DFT results

compound & symmetry & case & measured & method & remark & result \\
\hline
gaseous C2HF & - & name: fluoroacetylene & - & ωB97M-V//ωB97X-D3(BJ) & - & E(cation//cation) − E(cation//neutral) -0.22 eV \\
uncovered Ir(111) surface & - & etch step NF3(g) → F (on 1 Ir) + NF2 (on 1 Ir) (NF3 breaking its N-F bond), cell area 1.02 nm² & - & r²SCAN+rVV10 & - & F-N separation at the saddle point (bond broken in the reaction) 1.62 angstrom; minimum possible magnitude of the TS imaginary frequency 241 cm-1 \\
methylated amorphous SiO2 (a model of SiOCH), with 2.8 Si-CH3 and 1.4 OH per nm² & - & reaction [C4H11O3Si]* + Ru(tmm)(CO)3 → [C4H11O3Si]Ru(tmm)(CO)2* + CO (Ru(tmm)(CO)3 = tricarbonyl(trimethylenemethane)ruthenium) at a full inhibitor layer of butyltrihydroxysilane (bound by Si(nBu)(OH)3 → SiC4H11O3* + H*; 2.8 per nm²), 1.45 nm² cell & - & rev-vdW-DF2//r²SCAN+rVV10 & not checked against measurements; one patch of a glass that a learned potential made; the slab may have a lower form & reaction energy from the separated reactants to the adsorbed products 0.89 eV; ΔE_r for non-interacting reactants going to non-interacting products 1.03 eV \\
HfSiO4 & I41/amd & P on Si's site, charge -1, Cs symmetry & - & RPBE at r²SCAN's lattice & - & interatomic distance d_P–O from the defect P, averaged over 3 adjacent O atoms 1.594 angstrom \\
Si(111), with one H on each top Si atom & - & etch step (*Si)SiF3 + H2O2(g) → *Si(OH) + SiF3(OH)(g) (H2O2 breaking the last Si-Si back bond; once the site has reacted with 2 HF), 1.15 nm² cell & - & transition-state theory on r²SCAN+rVV10 & this method missed its lab check on barriers; a lower path may exist & log10 of the rate of passing over the activation barrier in s⁻¹ per available site, gas reactant at 1 Torr, 25 °C -5.2; log10 of the rate of passing over the activation barrier in s⁻¹ per available site, gas reactant at 1 Torr, 250 °C -2.1; log10 of the rate of passing over the activation barrier in s⁻¹ per available site, gas reactant at 1 Torr, 600 °C -0.3; log10 of the rate coefficient in s⁻¹ for crossing the activation barrier from the adsorbed state, 25 °C 0.7; log10 of the rate coefficient in s⁻¹ for crossing the activation barrier from the adsorbed state, 250 °C 5.5; log10 of the rate coefficient in s⁻¹ for crossing the activation barrier from the adsorbed state, 600 °C 8.0 \\
cubic boron nitride & - & interstitial ruthenium diffusion, path: the lowest for long-range travel, charge +2 & - & HSE06 hybrid DFT & not checked against measurements & lowest principal component of the activation elastic dipole tensor, transition state minus the orientation average of the ground state (positive if the crystal expands) -12.9 eV; intermediate principal component of the activation elastic dipole, saddle point minus orientation-averaged ground state (positive if it expands the crystal) -3.2 eV; maximum eigenvalue of the elastic dipole difference P_saddle − ⟨P_gs⟩, with ⟨ ⟩ the average over orientations (positive = expansive) 5.3 eV \\
TiCpCl adsorbed on Si-terminated TiSi(210) (axes b < c < a) & - & - & - & r²SCAN+rVV10//rev-vdW-DF2 & the same calculation in rev-vdW-DF2 missed its lab check & formation energy referenced to solid Ti and gas-phase CH4, HCl and H2 2.27 eV \\
IrSi & Pnma & (102) surface, outer planes as cut: Ir/Si/Ir/Si at depths of 0.0/0.6/0.9/1.0 Å, axes: 5.6 × 3.3 × 6.3 Å & IrSi (Pnma): work function 5.08 eV (photoemission in UHV) & rev-vdW-DF2 & not checked against measurements & vacuum work function 5.23 eV \\